DFT results

We ran DFT (PBEsol) on BaCrSb2 (space group I4/mmm) (-1.6% uniaxial strain along [001]) and found that its mean atomic volume is 29 A^3/atom.
When HfTaTi2Si4 (space group Pmmm) (at 6 GPa) is calculated with PET-OMat-S (machine-learned potential), the mean atomic volume is 15 A^3/atom.
We ran rigid-ion Morse (force field) on cubic perovskite BTO and found that its mean atomic volume is 13 A^3/atom. When BaTiO3 (Pm-3m) is measured, the volume is 13.61 Å³/atom (diffraction).
We ran PBE+U on Eu4TlAl (space group F-43m) and found that its mean atomic volume is 36 A^3/atom.
When Hf2TiGeSi4 (space group Pm) (-1.2% uniaxial strain along [010]) is calculated with PET-OMat-S (machine-learned potential), the mean atomic volume is 17 A^3/atom.
When GdCo5 (space group P6/mmm) is calculated with MACE-MPA-0 (machine-learned potential), the mean atomic volume is 14 A^3/atom. When GdCo5 (P6/mmm) is measured, the volume is 14.16 Å³/atom (diffraction).
We ran rev-vdW-DF2 on SnPb4SSe4 (space group I4mm) (-1% uniaxial strain along [100]) and found that its mean atomic volume is 28 A^3/atom.
When WVS4 (space group P-3m1) (+1% biaxial strain in the (0001) plane) is calculated with PBE+D3(BJ), the mean atomic volume is 17 A^3/atom.
When tantalum carbide (space group P63/mmc) is calculated with DFT (PBE), the mean atomic volume is 13 A^3/atom. Experiment gives TaC (Fm-3m) a volume of 11.04 Å³/atom (diffraction).
We ran DFT (PBE) on LiAgN2O4 (space group Cm) and found that its mean atomic volume is 13 A^3/atom.
When AlBNP (space group Pmm2) is calculated with PET-OMat-S (machine-learned potential) (remark: doubtful: it relaxed to a cell whose proportions differ from the given one's by over 8%), the mean atomic volume is 11 A^3/atom.
When TiCu (space group P-6m2) (-2.4% biaxial strain in the (0001) plane) is calculated with EAM (force field) (remark: doubtful: it relaxed to a cell whose proportions differ from the given one's by over 8%), the mean atomic volume is 15 A^3/atom. When unstrained TiCu (P4/mmm) is measured, the volume is 14.08 Å³/atom (diffraction).
We ran PET-OMAD-S (machine-learned potential) on SnSi2Ge3 (space group P3m1) (+1% biaxial strain in the (0001) plane) and found that its mean atomic volume is 24 A^3/atom.
When Zr4CN3 (space group Pm-3m) (+2.4% biaxial strain in the (001) plane) is calculated with DFT (PBEsol), the mean atomic volume is 12 A^3/atom.
We ran MACE-MPA-0 (machine-learned potential) on TaNb2WC4 (space group Pmm2) and found that its mean atomic volume is 11 A^3/atom.
We ran PET-MAD-S 1.6 (machine-learned potential) on Sr2Pd4As2SbP (space group P4mm) (+0.8% biaxial strain in the (100) plane) and found that its mean atomic volume is 20 A^3/atom.